Computed values

## tetragonal IrTi4 (space group I4/m)
r2SCAN results
calculated electronic band gap: 0.00 eV

## tetragonal AuLa2LiO2S2 (space group P-4m2)
HSE06 results
calculated electronic band gap: 2.55 eV

## ZrTiMo2Mg2C2 (space group P3m1), 1 + 1 superlattice
LDA results
calculated electronic band gap: 0.00 eV

## orthorhombic Co2Ir4FeMn (space group Pmmm), 1 + 1 superlattice
HISS results
calculated electronic band gap: 0.00 eV

## cubic TiBaS3 (space group Pm-3m)
HSE06 results
remark: doubtful
calculated electronic band gap: 0.34 eV
experimental value: TiBaS3 (quasi-1D hexagonal, P63cm): band gap 0.35 eV (polarised infrared transmission)

## triclinic Pb3Sn3SeSTe4 (space group P1), 2 + 2 superlattice
mBJ results
calculated electronic band gap: 0.38 eV

## Gd2VAsO8 (space group I-4m2), 1 + 1 superlattice
r2SCAN results
calculated electronic band gap: 3.78 eV

## monoclinic ordered Hf0.5Zr0.5TiGe (space group P21/m), 2 + 2 superlattice
rMS-RPBEl results
calculated electronic band gap: 0.00 eV

## tetragonal Ru2CaSiGe (space group I4mm)
TM results
calculated electronic band gap: 0.00 eV

## SiSe2 (space group Ibam)
GLLB-SC results
calculated electronic band gap: 3.64 eV
experimental value: SiSe2 (phase not stated): band gap 2.4 eV

## orthorhombic NiCr2B2 (space group Immm)
r2SCAN results
calculated electronic band gap: 0.00 eV

## KAuCl4 (space group C2/c)
HSE06 results
calculated electronic band gap: 3.32 eV

## trigonal Cu2YLiP2 (space group P-3m1)
PBEsol results
calculated electronic band gap: 0.00 eV

## monoclinic CuLiBa2As2 (space group C2/m), 1 + 1 superlattice
HSE06 results
calculated electronic band gap: 0.87 eV

## Mg2Cd2Hg2S4TeSe (space group Cm), 1 + 1 superlattice
PBEsol results
calculated electronic band gap: 0.64 eV

## trigonal NbTiC (space group P3m1), 1 + 1 superlattice
HSE06 results
calculated electronic band gap: 0.00 eV